TiNbN2 in P4/mmm (-2.4% biaxial strain in the (001) plane) was studied in optB86b-vdW, where its DOS within ~0.2 eV of E$_{F}$ equals 0.447 states/eV per atom, its average v$_{F}$ equals 7.738 10⁵ m/s, its total energy per atom referenced to zero strain equals 28.28 meV atom⁻¹ and its average in-plane stress (tensile positive) equals -19.55 GPa.
FeCo2Ni in P2/m was studied in DFT-PBEsol, where its unit cell dimension a equals 4.258 Å, its unit cell dimension b equals 2.466 Å, its c-axis lattice parameter equals 4.271 Å, its density equals 9.117 g/cm3, its mean nearest-neighbour (NN) spacing equals 2.460 Å and its conventional unit cell angle β equals 109.3 °.
Within DFT-PBEsol, ZrHfGeN in R3m (+1.5% uniaxial strain along [0001]) is found to have a unit cell dimension a of 3.223 Å, a c-axis lattice parameter of 20.48 Å, a density of 9.635 g/cm3, a mean nearest-neighbour (NN) spacing of 2.380 Å, a distance from nitrogen to the closest atom in its first coordination shell of 2.199 Å and a longest N–neighbour distance in the first coordination sphere of 2.275 Å.
Within DFT-PBEsol, a two-dimensional structure of Ge$_{2}$CO$_{2}$ (-1.5% biaxial strain in its plane) (remark: without LO-TO splitting) is found to have a highest Γ-point phonon frequency of 845 cm^-1.
GeCdZn4O6 in R3 was studied in DFT (LDA), where its hole effective mass (harmonic mean over directions) equals 0.951 m_0.
cubic trimolybdenum silicide (Mo$_{3}$Si) in #223 (on the lattice of Cr3Si) was studied in DFT-PBEsol, where its mean nearest-neighbour (NN) spacing equals 2.298 Å and its ⟨d⟩ from the Mo site to its 14 NNs equals 2.594 Å.
A two-dimensional structure of WMoS$_{3}$Se (+0.8% uniaxial strain in its plane, at right angles to a shortest lattice vector) was studied in DFT-r2SCAN (remark: doubtful), where its CBM depth below vacuum equals 4.34 eV.
cubic InSn$_{3}$ in #225 (+1.6% uniaxial strain along [111]) was studied in r2SCAN+rVV10, where its DOS within ~0.2 eV of E$_{F}$ equals 0.570 states/eV per atom.
Within DFT-PBE, cubic CuCo$_{4}$AlSe$_{8}$ in #216 is found to have a calculated smallest direct gap of 0.389 eV.
monoclinic Li$_{5}$SbO$_{5}$ in #12 was studied in DFT-PBEsol, where its frequency of the lowest Γ-point optical mode (negative values denote imaginary frequencies) equals 174.3 cm^-1, its average electronic part of the relative permittivity equals 3.288 and its mean long-wavelength refractive index equals 1.813.
Within DFT (LDA), orthorhombic Ca$_{3}$Mn$_{2}$O$_{7}$ in #63 (-2.4% biaxial strain in the (001) plane) is found to have a net magnetic moment μ of 0.50 μB per atom.
YSc2N3 in I4/mmm (+1.6% biaxial strain in the (001) plane) was studied in PET-OMat-S (machine-learned potential), where its cell volume per atom equals 13.0 Å3/atom.
La2MnAlO6 in P4/mmm (at 16 GPa) was studied in DFT-PBE, where its net magnetic moment μ equals 0.25 μB per atom.
Within r2SCAN+rVV10, trigonal lanthanum yttrium oxide (LaYO$_{3}$) in #156 (remark: doubtful) is found to have a hole effective mass (harmonic mean over directions) of 1.201 m_0.
trigonal Ga$_{2}$AlBAs$_{4}$ in #156 (-3% uniaxial strain along [1-100]) was studied in DFT-PBEsol, where its cell volume per atom equals 20.0 Å3/atom.
LuPb2AsO6 in P4/mmm (at 5 GPa) was studied in DFT-r2SCAN, where its relative volume change equals -3.159 %.
GeBiSbSe4 in I-4m2 was studied in DFT (LDA), where its formation energy equals -0.13 eV/atom.
Within PET-OMat-S (machine-learned potential), hexagonal Co$_{5}$Ni$_{2}$SiGe$_{3}$ in #187 (remark: without LO-TO splitting) is found to have a highest Γ-point phonon frequency of 383 cm^-1.
one-dimensional long-period superstructure PdCu$_{3}$ in #123 (+1.8% shear strain between [001] and [100]) was studied in DFT-PBEsol, where its DOS within ~0.4 eV of E$_{F}$ equals 0.300 states/eV per atom, its total energy per atom referenced to zero strain equals 1.175 meV atom⁻¹ and its shear stress σ$_{s}$ equals 1.731 GPa.
hexagonal lanthana (+1.6% biaxial strain in the (0001) plane, other dimensions held) was studied in TPSS (remark: doubtful), where its average electron effective mass equals 1.34 m_0.
A two-dimensional structure of SnGeSb$_{4}$Te$_{8}$ was studied in HSE06@PBE (remark: doubtful), where its CBM depth below vacuum equals 4.78 eV.
trigonal VZrS$_{2}$Se$_{2}$ in #164 (+3% biaxial strain in the (0001) plane) was studied in LAK, where its DOS within ~0.2 eV of E$_{F}$ equals 0.510 states/eV per atom, its near-E$_{F}$ spin polarization equals 80.06 % and its largest single-site spin moment (m$_{max}$) equals 1.439 μB.
orthorhombic RuCuAl$_{2}$ in #65 (-0.5% biaxial strain in the (100) plane) was studied in DFT-PBEsol, where its longest Ru–neighbour distance in the first coordination sphere equals 3.035 Å and its strain component in the direction normal to (100) equals 0.652 %.
monoclinic Sc$_{4}$N$_{3}$F$_{3}$ in #5 was studied in DFT-PBEsol, where its cell volume per atom equals 12.7 Å3/atom.
Within DFT-PBE, D022 tantalum trialuminide in #139 is found to have a unit cell dimension a of 3.861 Å, a c-axis lattice parameter of 8.573 Å, a density of 6.804 g/cm3, a mean nearest-neighbour (NN) spacing of 2.730 Å, a distance from aluminum to the closest atom in its first coordination shell of 2.730 Å and a longest Al–neighbour distance in the first coordination sphere of 2.885 Å. In experiments on it, a = 3.84, c = 8.56 Å (DO22) and the density is 7.02 g/cm³ (given as specific gravity).
W3MoS8 in Pmm2 was studied in GW (G0W0 from PBE), where its calculated smallest direct gap equals 1.890 eV. Experimentally, Mo0.25W0.75S2 (alloy, P63/mmc) has a band gap of 2.27 eV (1 layer, 300 K, scanning tunnelling spectroscopy).
orthorhombic ferric vanadate (FeVO$_{4}$) in #65 was studied in DFT-PBEsol, where its formation energy equals -1.97 eV/atom. Experimentally, FeVO4 (P-1) has a formation enthalpy of -277.72 kcal/mol (298 K).
monoclinic YCN in #12 was studied in DFT-r2SCAN, where its calculated smallest direct gap equals 1.437 eV.
Within DFT (LDA), trigonal Mn$_{2}$PCl in #156 (no spin) (remark: doubtful: it includes the strain energy of another functional's geometry) is found to have an energy relative to the FM-initialized state of -262.4 meV per Mn atom.
Ba3ZrSn2O9 in P4/mmm was studied in DFT-PBE, where its cell volume per atom equals 15.1 Å3/atom.
Within PET-OMat-S (machine-learned potential), monoclinic Hf$_{2}$W$_{2}$N$_{5}$ in #12 (+4.5% biaxial strain in the (001) plane) is found to have a cell volume per atom of 12.2 Å3/atom.
Within optB88-vdW, tetragonal iron(II) selenide (FeSe) in #129 (-1.5% uniaxial strain along [110]) (remark: doubtful) is found to have a cell volume per atom of 18.1 Å3/atom. Experimentally, unstrained FeSe (P4/nmm) has a volume of 19.68 Å³/atom (293 K, diffraction).